Computed values

With PBEsol, we obtain for monoclinic FeNb$_5$ in C2/m, monoclinic a net moment of 0.03 μB/atom. As measured, unstrained TeO2 (α, P41212) has an optical gap of 3.75 eV. With HSE06, we obtain for α-tellurium dioxide (under biaxial strain of +1% in the (001) plane) a calculated band gap of 4.09 eV. With DD-r2SCANH, we obtain for Mg3Sn2ZnO6 in P4mm a calculated band gap of 3.21 eV. Calculations on tetragonal Ti$_3$NP in I4/mcm, tetragonal with HSE06 yield a calculated band gap of 0.00 eV. With HSE06, we obtain for layered lithium niobite (-1.5% uniaxial deformation along [1-100]) a calculated smallest direct gap of 2.356 eV, a hole mass (harmonic mean over directions) of 0.642 m_e, an energy relative to the unstrained cell of 3.150 meV/atom and a uniaxial stress, positive in tension of -6.783 GPa. With PET-OMat-S (machine-learned potential), we obtain for rhombohedral Al$_4$As$_3$Sb in R3m, rhombohedral (+2% uniaxial deformation along [0001]) an energy relative to the unstrained cell of 3.514 meV/atom and a uniaxial stress, positive in tension of 2.240 GPa. With HSE06+D3, we obtain for face-centered cubic argon (at 3 GPa) a volume of 28.7 Å³/atom. Calculations on SrPtCuGa2 in P4/nmm (+0.5% biaxial strain in the (001) plane) with r2SCAN+D3(BJ)-ATM (remark: doubtful) yield a density of states within about 0.2 eV of the Fermi level of 0.465 states/eV per atom. With LDA, we obtain for orthorhombic AuBa in Pnma, orthorhombic (+1.5% axial strain along [010] at fixed cross-section) a density of states within about 0.2 eV of the Fermi level of 0.616 states/eV per atom, an energy relative to the unstrained cell of 1.550 meV/atom and a uniaxial stress, positive in tension of 1.073 GPa. With r2SCAN+D3(BJ), we obtain for trigonal Zr$_2$HfSe$_6$ in P-31c, trigonal a lattice constant a of 6.532 Å, a lattice constant c of 12.36 Å, a density of 6.071 g/cm³, a mean distance to the nearest neighbour of 2.669 Å, a shortest distance from Zr to its first shell of neighbours of 2.689 Å and a longest distance from Zr to its first shell of neighbours of 2.689 Å. Calculations on tetragonal LaNaK$_2$F$_6$ in I4/m, tetragonal (under biaxial strain of +1.5% in the (001) plane) with r2SCAN yield a mean electron mass of 0.57 m_e. In the lab, FeAl (Pm-3m) shows an ordered moment of 0 μB (for Fe). Calculations on rhombohedral iron monoaluminide (FeAl) in R-3m, rhombohedral with PBEsol+SOC (remark: not the ground state) yield a density of states within about 0.2 eV of the Fermi level of 0.659 states/eV per atom, a largest spin moment on one atom of 1.998 μB, a largest orbital moment on one atom, in size of 0.084 μB and an energy relative to the Pnma structure of 122.8 meV/atom. Calculations on monoclinic IrPd$_3$Ge$_4$ in C2/m, monoclinic with AM05 yield a density of states within about 0.2 eV of the Fermi level of 0.321 states/eV per atom. Calculations on CoNiIn2 in P3m1 with PBEsol yield a net moment of 0.48 μB/atom. Calculations on Pb3CdSe4 in Amm2 with r2SCAN+rVV10 yield a calculated band gap of 0.69 eV. With SevenNet-l3i5 (machine-learned potential), we obtain for orthorhombic Nb$_3$ZrSi$_2$ in Fmm2, orthorhombic (under biaxial strain of +2% in the (010) plane) an energy relative to the unstrained cell of 9.860 meV/atom and a mean in-plane stress, positive in tension of 4.431 GPa.